First-principles data

Crystal	Symmetry	observed	Method	Volume per atom [Å³ per atom]
Zn4Pt2Ba	#136	-	r²SCAN	18
C11H10N2	P-1	volume 9.81 Å³/atom (150 K, diffraction)	r²SCAN+rVV10	9
PuSc2S4	#63	-	r²SCAN	21
Mn2CaAsO4	#5	-	r²SCAN+U	14
PuAsOSe2	#49	-	r²SCAN	21
AlZnCa2	#38	-	r²SCAN	27
LiInI4	P21/c	volume 40.04 Å³/atom (diffraction)	r²SCAN+rVV10	38
La2AgAl	Pmm2	-	r²SCAN	27